ordered GaTe0.5Se0.5 (P-3m1), two-dimensional (2D) nanosheet, 3 layers; PBE+D3; calculated smallest direct gap: 0.888 eV [measured: GaTe0.5Se0.5 (alloy, monoclinic, C2/m): band gap = 1.8 eV (nanostructure, photoluminescence)]
MnReS4 (P-1), two-dimensional (2D) nanosheet, 2 layers; vdW-DF-C09 (remark: doubtful); calculated smallest direct gap: 0.860 eV
alpha-GeS, two-dimensional (2D) nanosheet, 1 layer; PBE0@PBE; calculated smallest direct gap: 3.288 eV [measured: bulk GeS (Pnma): smallest direct gap = 1.59 eV (single crystal, 295 K, photoreflectance)]
BN (P-6m2), sheet, 3 layers; HSE; calculated smallest direct gap: 5.923 eV [measured: BN (hexagonal (h-BN), P63/mmc): smallest direct gap = 6.4 eV (film, 300 K, photocurrent spectroscopy)]
chalcopyrite AgAlSe2 (110) surface (I-42d), 6.3 Å film; DFT-LDA; calculated smallest direct gap: 1.363 eV [measured: bulk AgAlSe2 (chalcopyrite, I-42d): band gap = 2.55 eV]
MgSe, thin film exposing the (11-20) face, about 8 Å thick, with S for the outermost Se; HSE; calculated smallest direct gap: 4.072 eV
SrF2, thin film exposing the (111) face, about 10 Å thick; HSE; calculated smallest direct gap: 8.197 eV
NaNCO (R3m); HSE06@PBE; calculated smallest direct gap: 6.133 eV
LiCuBr2 (P-4m2), two-dimensional (2D) nanosheet, 1 layer; HSE; calculated smallest direct gap: 4.133 eV
ordered In0.5Ga0.5N (010) surface (Cm), 8.4 Å film; RPBE; calculated smallest direct gap: 0.861 eV [measured: In0.5Ga0.5N (alloy, wurtzite, P63mc): band gap = 1.75 eV (film, 295 K, optical absorption)]
ordered Zr0.5Ti0.5PCl (Pm), two-dimensional (2D) nanosheet, 2 layers; rVV10; calculated smallest direct gap: 1.325 eV
orthorhombic Cd2SnO4; GGA-PBE; calculated smallest direct gap: 0.583 eV
α-quartz BeF2 (0001) surface, 8.7 Å film; DFT-LDA; calculated smallest direct gap: 6.981 eV
InSb-I (110) surface, 14.1 Å film; PW91; calculated smallest direct gap: 0.438 eV [measured: bulk InSb (zincblende, F-43m): band gap = 0.18 eV (298 K)]
ordered W0.75Mo0.25S1.75Te0.25 (Cm), two-dimensional (2D) nanosheet, 2 layers; GLLB-SC; calculated smallest direct gap: 1.542 eV
InTe (R3m), two-dimensional (2D) nanosheet, 3 layers; HSE06@PBE; calculated smallest direct gap: 1.230 eV [measured: InTe (P63/mmc): band gap = 1.8 eV (film, 2 layers, scanning tunnelling spectroscopy)]
ordered Ga0.5Al0.5Sb0.25As0.75 (11-20) surface (R3m), 8.3 Å film; DFT-LDA; calculated smallest direct gap: 1.211 eV
BaAg2SnS4 (I222); GGA-PBE; calculated smallest direct gap: 0.927 eV
HfSSe (Cm), sheet, 2 layers; PBE0@PBE; calculated smallest direct gap: 2.308 eV
ordered GeS0.5Te0.5 (010) surface (Cm), 4.0 Å film; HSE06@PBE; calculated smallest direct gap: 1.855 eV
GeSi5 (010) surface (Imm2), 11.6 Å film, hydrogen-capped; GGA-PBEsol; calculated smallest direct gap: 0.836 eV
LiMgH3 (11-20) surface (R3c), 7.4 Å film; HSE; calculated smallest direct gap: 4.307 eV
zinc-blende GaAs (F-43m), (110) surface, 22.0 Å film; HSE06@PBE; calculated smallest direct gap: 1.468 eV [measured: bulk GaAs (F-43m): band gap = 1.35 eV (direct)]
beta-Si3N4 (P63/m), (0001) surface, 5.8 Å film; DFT-LDA; calculated smallest direct gap: 2.297 eV [measured: bulk Si3N4 (Fd-3m): band gap = 4.85 eV (powder, soft X-ray emission and absorption)]
KAg2AsO4 (I-42m); PBE+D3; calculated smallest direct gap: 1.069 eV
phenacite-type Ge3N4 (0001) surface, 4.6 Å film; HSE06@PBE; calculated smallest direct gap: 1.506 eV
Cd3SeS2 (Imm2), (100) surface, 8.4 Å film; r²SCAN; calculated smallest direct gap: 1.990 eV
B3 AlP (110) surface, 17.4 Å film; r²SCAN; calculated smallest direct gap: 1.861 eV [measured: bulk AlP (F-43m): smallest direct gap = 3.6 eV (298 K, at zone centre)]
AgCuS (Cmcm); r²SCAN; calculated smallest direct gap: 0.463 eV [measured: AgCuS (room-temperature orthorhombic (beta), Cmc21): band gap = 1.25 eV (powder, 300 K, diffuse reflectance)]
rutile TiO2; DFT-LDA; calculated smallest direct gap: 1.781 eV [measured: smallest direct gap = 3.2 eV (rutile)]
YAlN2 (11-20) surface (P3m1), 3.5 Å film; GGA-PBEsol; calculated smallest direct gap: 1.818 eV
HgSO4 (100) surface (Pmn21), 13.1 Å film; HSEsol; calculated smallest direct gap: 3.636 eV